First-principles data

cubic CaLaAuGa intermetallic in F$\bar{4}$3m
functional: PBEsol
bulk modulus B$_{0}$: 60 GPa

monoclinic silver antimonide (Ag$_{4}$Sb) in C2/m
functional: r2SCAN+SOC
formation energy per atom: 0.1 eV/atom

tetragonal ZnCuAgGeTe$_{4}$ in I$\bar{4}$, +1% equibiaxial strain in (001)
functional: SOGGA
average volume per atom: 28 A^3/atom

trigonal Sc$_{3}$As$_{2}$Se in P$\bar{3}$m1, uniaxial [11$\bar{2}$0] strain of +1.5%
functional: PBEsol
DOS near E$_{F}$ (about ±0.2 eV): 0.286 states/eV per atom
strain energy E$_{s}$: 1.684 meV atom⁻¹
longitudinal stress in uniaxial tension (+) or compression (−): 1.921 GPa

trigonal zirconium chromium selenide (ZrCr$_{2}$Se$_{8}$) in P$\bar{3}$m1, same cell size and shape as ZrMo$_{2}$Se$_{8}$
functional: r2SCAN+D3(BJ)
DOS near E$_{F}$ (about ±0.4 eV): 0.634 states/eV per atom

C8H10N2O6 in P1
functional: r2SCAN+D3(BJ)
remark: doubtful
electron effective mass: 5.29 m_e

tetragonal TaCoNiGa intermetallic in P$\bar{4}$2m
functional: r2SCAN
DOS near E$_{F}$ (about ±0.4 eV): 0.476 states/eV per atom
spin polarisation near the Fermi level: -31.58 %
largest atomic spin magnetic moment: 1.250 Bohr magnetons

cubic MoAl$_{12}$ intermetallic in Im$\bar{3}$
functional: PET-OMat-S (machine-learned potential)
average volume per atom: 17 A^3/atom

tetragonal FeSn$_{5}$ intermetallic in I4/mcm
functional: r2SCAN
average volume per atom: 24 A^3/atom

tetradymite-type Sb$_{2}$SeTe$_{2}$ in R$\bar{3}$m, strained +1.8% in shear between [1$\bar{1}$00] and [0001]
functional: HSE06+D3
calculated min. direct gap: 0.268 eV
strain energy E$_{s}$: 0.481 meV atom⁻¹
shear stress: 0.273 GPa
measured: unstrained Sb2SeTe2 (R-3m): band gap 0.34 eV (296 K, optical transmission)

hexagonal AgAl$_{3}$ intermetallic in P6$_{3}$/mmc
functional: PBEsol
formation energy per atom: 0.2 eV/atom

monoclinic Ti$_{4}$Co$_{2}$LiIn$_{4}$ intermetallic in P2/m
functional: BEEF-vdW
formation energy per atom: -0.2 eV/atom

Zr3Rh2PdAl3 in P-62m
functional: PET-OMat-S (machine-learned potential)
minimum optical phonon frequency ω$_{min}$ at the Γ point (imaginary modes negative): 103.2 cm-1

LaCoNb2O7Br in P4/mmm
functional: PET-OMat-S (machine-learned potential)
average volume per atom: 15 A^3/atom

rhombohedral TaCo$_{3}$ intermetallic in R$\bar{3}$m
functional: WC
DOS near E$_{F}$ (about ±0.4 eV): 1.109 states/eV per atom

tetragonal cadmium copper oxide (CdCuO$_{2}$) in I$\bar{4}$2d
functional: WC
remark: doubtful: it includes the strain energy of another functional's geometry
formation energy per atom: -0.8 eV/atom